Computed values

formula & space group & system & expt. & theory & remark & result \\
\hline
Ga$_{2}$AlN$_{2}$As & Cm, no. 8 & - & - & PBEsol & - & volume 14.1 Å³/atom \\
K2Li4PSb & Pmm2 & - & - & PET-MAD-S 1.6 (machine-learned potential) & - & G$_{VRH}$ 14.99 GPa; Young's modulus (Voigt–Reuss–Hill average) 36.65 GPa; Voigt-Reuss-Hill Poisson ratio ν$_{VRH}$ 0.222; aggregate compressional wave velocity V$_{P}$ 4.351 km s⁻¹; transverse acoustic velocity v$_{T}$ in polycrystalline form 2.600 km s⁻¹; elastic Debye temperature θ$_{D}$ 296.1 K \\
MgAg$_{3}$B & P6$_{3}$/mmc, no. 194 & - & - & PBEsol & - & density of states within about 0.2 eV of the Fermi energy 0.165 states/eV per atom; G$_{VRH}$ 45.82 GPa; Young's modulus (Voigt–Reuss–Hill average) 120.7 GPa; second-order elastic constant C$_{11}$ 164.2 GPa; second-order elastic constant C$_{12}$ 78.51 GPa; second-order elastic constant C$_{13}$ 90.04 GPa \\
HgPb$_{2}$Br$_{4}$ & C2/m, no. 12 & - & - & r2SCAN & - & lowest optical-branch frequency at the BZ center (negative for an imaginary mode) 16.78 cm⁻¹ \\
cubic thorium dioxide & - & at 9 gigapascals & ThO2 (Fm-3m) at ambient pressure: thermal conductivity = 13 W/(m K) (300 K) & PBEsol & - & lowest optical-branch frequency at the BZ center (negative for an imaginary mode) 316.6 cm⁻¹; κ$_{l}$,avg (300 K) 30.97 W/(m·K); lattice thermal conductivity (κ$_{xx}$ + κ$_{yy}$ + κ$_{zz}$)/3 at 300 K with one isotope per element 31.01 W/(m·K) \\
Sc$_{2}$AlN$_{3}$ & Immm, no. 71 & - & - & PBEsol0 & - & volume 10.2 Å³/atom \\
ordered BaGa$_{0.5}$Al$_{0.5}$ & R3m, no. 160 & - & - & HISS & - & volume 40.8 Å³/atom \\
HfPt$_{2}$Se$_{5}$Te & P3m1, no. 156 & -0.8% biaxial strain parallel to (0001) & - & r²SCAN+D3(BJ) & - & computed VBM–CBM gap 0.18 eV \\
Y2CS & R3m & -0.75% biaxial strain in the (11-20) plane & - & r2SCAN & - & strain perpendicular to the (11-20) plane 0.428 % \\
CsLiS & P6$_{3}$/mmc, no. 194 & - & - & PBEsol & - & second-order elastic constant C$_{33}$ 52.44 GPa; second-order elastic constant C$_{44}$ 16.37 GPa; Voigt-Reuss-Hill Poisson ratio ν$_{VRH}$ 0.230; aggregate compressional wave velocity V$_{P}$ 3.745 km s⁻¹; transverse acoustic velocity v$_{T}$ in polycrystalline form 2.219 km s⁻¹; elastic Debye temperature θ$_{D}$ 244.6 K \\
CdAl4As4Te & R3m & - & - & r2SCAN & doubtful & lattice thermal conductivity in the c direction at 300 K 3.602 W/(m·K) \\
InB$_{5}$P$_{6}$ & R3, no. 146 & - & - & PBEsol & - & m$_{e}$* 0.33 m0 \\
ordered Sr$_{0.25}$Ca$_{0.75}$F$_{2}$ & Pm-3m, no. 221 & - & - & PBEsol & - & κ$_{l}$,avg (300 K) 4.498 W/(m·K); lattice thermal conductivity (κ$_{xx}$ + κ$_{yy}$ + κ$_{zz}$)/3 at 300 K with one isotope per element 4.507 W/(m·K) \\
Nb$_{3}$P$_{2}$ & P4/mbm, no. 127 & - & - & HSE06 & - & computed VBM–CBM gap 0.00 eV \\
aluminum nitride (AlN) & P4$_{2}$/mnm, no. 136 & - & - & LDA & - & energy relative to wurtzite 41.19 meV per atom \\
Zr$_{6}$AgIn & Pm-3, no. 200 & - & - & HSE06 & - & Voigt-Reuss-Hill Poisson ratio ν$_{VRH}$ 0.260; aggregate compressional wave velocity V$_{P}$ 4.907 km s⁻¹; transverse acoustic velocity v$_{T}$ in polycrystalline form 2.796 km s⁻¹; elastic Debye temperature θ$_{D}$ 331.0 K \\
cobalt monoboride (CoB) & Pnma, no. 62 & -1.6% biaxial strain parallel to (001) & unstrained CoB (Pnma): band gap = 0 eV (a metal, no gap) & HLE17 & - & computed VBM–CBM gap 0.00 eV \\
8H-silicon carbide & P6$_{3}$mc, no. 186 & - & volume = 10.34 Å³/atom (8-layer polytype, diffraction) & PBEsol & - & volume 10.3 Å³/atom \\
AgHf$_{2}$Ti & P4/mmm, no. 123 & - & - & PBEsol & - & density of states within about 0.2 eV of the Fermi energy 0.902 states/eV per atom; mean carrier speed at the Fermi energy 2.650 10⁵ m/s; G$_{VRH}$ 50.36 GPa; Young's modulus (Voigt–Reuss–Hill average) 132.7 GPa; second-order elastic constant C$_{11}$ 195.3 GPa; second-order elastic constant C$_{12}$ 56.19 GPa \\
K$_{2}$AgSbO$_{4}$ & I-4, no. 82 & - & - & PBEsol & - & lowest optical-branch frequency at the BZ center (negative for an imaginary mode) -44.54 cm⁻¹ \\
SrAgGaGe$_{2}$ & I-4m2, no. 119 & - & - & optB86b-vdW & - & volume 21.9 Å³/atom \\
fluorite-type lanthanum dihydride & Fm-3m, no. 225 & +1% biaxial strain parallel to (110) & - & r2SCAN & - & total EPC strength λ 0.266; electron mean free path at 300 K 7.863 nm \\
W$_{2}$MoS$_{3}$Se$_{3}$ & Cm, no. 8 & - & - & GFN1-xTB (tight binding) & doubtful: it relaxed to a cell whose proportions differ from the given one's by over 8% & volume 17.9 Å³/atom \\
stannite-type SnHgCu₂Te₄ & - & - & - & PBEsol & - & G$_{VRH}$ 19.17 GPa; Young's modulus (Voigt–Reuss–Hill average) 51.16 GPa; second-order elastic constant C$_{11}$ 67.53 GPa; second-order elastic constant C$_{12}$ 43.31 GPa; second-order elastic constant C$_{13}$ 43.69 GPa; second-order elastic constant C$_{33}$ 66.97 GPa \\
Li2InRhO4 & P2/m & - & - & N12 & - & computed VBM–CBM gap 1.29 eV \\
SrCaYAgSe$_{4}$ & P2/m, no. 10 & - & - & MACE-MPA-0 (machine-learned potential) & - & volume 26.8 Å³/atom \\
Mg$_{2}$ZnO$_{3}$ & Immm, no. 71 & - & - & PBEsol & - & volume 9.5 Å³/atom \\
MoSi & Cmcm, no. 63 & - & - & revTPSS & - & volume 13.9 Å³/atom \\
L12 titanium trialuminide & Pm-3m, no. 221 & - & - & PBEsol+DMFT & - & maximum long-time d-shell magnetic moment in the paramagnetic phase 0.152 μ_B; largest instantaneous d-shell moment m$_{inst}$ 1.655 μ_B; quasiparticle mass enhancement 1.127 \\
AlBN2 & P3m1 & - & - & WC & - & computed VBM–CBM gap 4.05 eV \\
BiSF & Pnma & - & - & rVV10 & - & volume 19.5 Å³/atom \\
AgCdIrH$_{6}$ & F-43m, no. 216 & using the NaCdIrH$_{6}$ cell parameters & - & r2SCAN & - & computed direct band gap 3.526 eV \\